Simulation summary

tetragonal WO3 (P4/nmm), [001] axis strained uniaxially by +2.25%; HSE06@PBE; calculated minimum direct band gap 2.213 eV [expt.: unstrained WO3 (P21/c): smallest direct gap = 3.5 eV (direct optical gap, photoelectrochemical)]
AlIn3O6 (R-3), R3 atomic arrangement with 12% mixed pairs; RPBE (remark: doubtful); hole conductivity effective mass (directional harmonic mean) 1.480 m0
wurtzite InP; GGA-PBE; lattice constant a 4.206 angstrom; unit-cell edge length c 6.902 angstrom; crystallographic density D_x 4.578 g/cc; average nearest-neighbor distance 2.578 angstrom [expt.: InP (F-43m): density = 4.79 g/cm³ (300 K); InP (P63mc): a = 4.142, c = 6.801 Å (nanostructure, X-ray diffraction)]
Co3Fe5 (Cmmm); GGA-PBEsol (remark: doubtful: it includes the strain energy of another functional's geometry); E_f 0.0 eV atom⁻¹
Pb8S3Se5 (Pm); mBJ (remark: doubtful); hole conductivity effective mass (directional harmonic mean) 0.177 m0
Ga4FeCa (Pmma); GGA-PBE; highest spin moment of any atom 0.790 Bohr magnetons
Pb4Sn3Se7 (R-3m), +1% biaxial strain in the (0001) plane; DFT-LDA; lattice constant a 4.271 angstrom; unit-cell edge length c 71.75 angstrom; crystallographic density D_x 7.638 g/cc; average nearest-neighbor distance 2.986 angstrom; minimum distance from Se to its nearest neighbors 2.963 angstrom; distance from selenium to the furthest atom in its first coordination sphere 3.028 angstrom
GaInSSe (P-6m2), (0001) in-plane biaxial strain of -0.75%; PET-OMAD-S+D3(BJ) (machine-learned potential) (remark: without LO-TO splitting); highest-frequency Γ mode without LO–TO splitting 329 cm-1
Al3CuCo2W2 (Pmmm), +1.5% (100) biaxial strain, out-of-plane dimension fixed; PET-OMat-S (machine-learned potential) (remark: doubtful: it relaxed to a cell whose proportions differ from the given one's by over 8%); elastic strain energy 6.478 meV/atom; average of the two in-plane principal stresses (tension taken as positive) 4.932 GPa
WAsI (P-6m2); PBE+D3(BJ); E_f 0.3 eV atom⁻¹
MnO2 (P42nm); GGA-PBEsol; electron effective mass 1.24 m0
AlIrRuTi (P4mm), +3.6% (110) biaxial strain, out-of-plane dimension fixed; HSE; calculated bandgap 0.0 eV